First-principles data

compound & space group & case & theory & remark & result & experiment \\
\hline
Ti$_2$ZrN$_3$ & P-3m1 & (10-10)-oriented surface, 5.4 Å film & PBE & - & surface energy σ 2.56 J/m² & - \\
Al$_2$NbTi$_4$C$_3$ & R3m & - & PET-MAD-S 1.6 (machine-learned potential) & - & isotropic shear modulus μ (Hill approximation) 123.7 GPa; E$_{VRH}$ 293.9 GPa; elastic stiffness constant C$_{11}$ 324.3 GPa; elastic stiffness constant C$_{12}$ 75.98 GPa; elastic stiffness constant C$_{13}$ 80.27 GPa; elastic stiffness constant C$_{33}$ 290.9 GPa & - \\
BiSbSTe2 & R3m & sheet, 1 layer & PBE+D3(BJ) & - & cleavage energy 0.48 J/m² & - \\
Sb2Se2Te & R3m & Br substituting for Te, under +2% of biaxial strain in the (0001) plane, 1 in 7 & MACE-MPA-0+D3(BJ) (machine-learned potential) & - & substitution energy -0.71 eV & - \\
aluminium arsenide & - & $\mathrm{v_{Al}}$[0], 32-atom cell & PBE & - & average outward breathing displacement of the defect's nearest neighbours -0.099 angstrom; largest host-atom relaxation distance 0.099 angstrom & - \\
PtSnZr$_2$S$_8$ & C2/m & freestanding sheet, 2 layers & optB88-vdW & - & CBM depth below vacuum 5.57 eV & - \\
ZrGeO4 & F222 & As substituting for O (3-fold site), under +1.5% of biaxial strain in the (110) plane (on the ordered crystal's own axes), 1 in 20 & PBE & doubtful: it includes the strain energy of another functional's geometry & substitution energy 6.12 eV & - \\
Mg$_2$CaSb$_2$ & P-3m1 & (0001)-oriented surface, 7.5 Å film & PBE & doubtful: it includes the strain energy of another functional's geometry & surface energy σ 0.61 J/m² & - \\
scandium sesquioxide & R-3c & (0001)-oriented surface, 9.4 Å film & PBEsol & - & CBM depth below vacuum 3.97 eV & - \\
VHfO$_4$ & Pc & (010)-oriented surface, 4.9 Å film & PBE & - & mean NN distance 1.880 angstrom; film thickness measured between the outermost atomic centers 4.184 angstrom; minimum atomic pair distance r$_{min}$ 1.788 angstrom & - \\
CdMnSe2 & R3m & - & PBE & - & lowest q = 0 optical phonon frequency ν$_{opt}$ (minus sign if imaginary) 39.27 cm-1 & - \\
VMo$_3$S$_7$Se & Cm & $\mathrm{Se_{S}}$[0] (site 3 of 7), 24-atom cell & PBE+D3(BJ) & - & average outward breathing displacement of the defect's nearest neighbours 0.051 angstrom; largest host-atom relaxation distance 0.052 angstrom & - \\
FeCoB2 & Pmn21 & neutral Co-on-Fe antisite, 32-atom cell & r2SCAN & - & mean density of states in a window of roughly ±0.4 eV centred on E$_F$ 0.460 states/eV per atom; spin polarization ratio near the Fermi energy -39.15 %; total spin magnetic moment of the cell 8.331 μ_B; maximum local spin moment 1.716 μ_B & - \\
Ti$_2$CN & P-3m1 & (10-10)-oriented surface, 10.4 Å film & PBE & - & mean density of states in a window of roughly ±0.2 eV centred on E$_F$ 0.573 states/eV per atom & - \\
ZrHf5N6 & C2/m & - & PBE & - & mean atomic volume 11.7 Å3/atom & - \\
CuAg$_2$Co$_9$ & Pm & - & PBEsol & - & mean interatomic distance between cobalt and its 12 nearest neighbouring atoms 2.517 angstrom & - \\
B3 magnesium monoxide & - & - & PBE & - & mean atomic volume 12.2 Å3/atom & MgO (Fm-3m): volume 9.35 Å³/atom (300 K, diffraction) \\
HfZr3N4 & P-6m2 & (11-20) surface, 7.9 Å film & PBEsol & - & surface energy σ 2.82 J/m² & - \\
TaSiC$_2$ & P3m1 & (11-20)-oriented surface, 6.4 Å film & PBEsol & - & surface energy σ 2.10 J/m² & - \\
CuAl & P4/mmm & (110)-oriented surface, 7.9 Å film & PBEsol & - & surface energy σ 1.40 J/m² & - \\
SnTi$_2$Sr$_2$BaO$_9$ & P3m1 & - & MACE-MPA-0 (machine-learned potential) & - & ΔE$_f$ -2.95 eV per atom & - \\
NiClBr & R3m & - & PBE+D3(BJ) & - & maximum local spin moment 1.438 μ_B & - \\
Ge4S2SeTe & - & sheet & PBEsol & doubtful & CBM depth below vacuum 3.42 eV & - \\
S & C2 & - & LDA & doubtful: it relaxed to a cell whose proportions differ from the given one's by over 8% & mean atomic volume 20.7 Å3/atom & S (Fddd): volume 25.76 Å³/atom (298 K, diffraction) \\